Calculated properties

We ran DFT-r2SCAN on the (20-21) surface of alpha-Zr (P63/mmc) and found that its workfunction is 3.7 eV. In experiments on Zr (P63/mmc), the work function is 4 eV.
When GaLiSi₂O₆ clinopyroxene (C2/c, #15) is calculated with r2SCAN+rVV10, the cell volume per atom is 10 Å3/atom. As measured, it has a volume of 10.13 Å³/atom (diffraction).
We ran BSE on r2SCAN on rhombohedral LaAlO3 (R-3c) and found that its X-ray linear dichroism (XLD) at the oxygen K edge is 0.08 Mb and its BSE core-exciton binding energy of the first O K-edge peak is 0.1 eV.
When Fe2NiAl (F-43m) is calculated with DFT-r2SCAN, the net magnetic moment μ is 1.3 Bohr magnetons per atom. In experiments on it, the saturation moment per atom is 1.115 μB (inverse Heusler, Hg2CuTi type, SQUID magnetometry).
When AlCuTeSe (Cc, #9) is calculated with DFT-HSE06, the calculated lowest direct bandgap is 2.18 eV, the mass density is 5.00 g/cc and the ΔE vs. competing phases is 16 meV/atom.
We ran DFT-r2SCAN on cuprite cuprous oxide and found that its E_form is -0.5 eV atom⁻¹. Experiment gives it a formation enthalpy of -173.1 kJ/mol (298.15 K).
When a (221)-oriented surface of CuZr₄P (P4/mcc, #124) is calculated with DFT-r2SCAN, the surface energy γ is 1.9 J m⁻².
When ThBaN₂ (P6₃/mmc, #194) is calculated with DFT-PBEsol, the modulus of rigidity is 49 GPa and the Young's modulus (Y) is 129 GPa.
When In₈PdSc₂ (P4/mmm, #123) is calculated with DFT-r2SCAN, the bulk modulus B is 71 GPa.
When cadmium metaarsenate (P-31m, #162) is calculated with r2SCAN, averaged at 300 K, over all directions, the mean hole effective mass m_h* is 2.09 mₑ.
When BeZn₃S₄ (I-42m, #121) is calculated with HSE06+D3, the net magnetic moment μ is 0.0 Bohr magnetons per atom.
We ran phonons at Γ and the response to a field (r2SCAN) on InGeO₃ (P-31m, #162) and found that its ε_s (AMSET input) is 8.8 and its effective polar optical phonon energy ħω_po is 63 meV.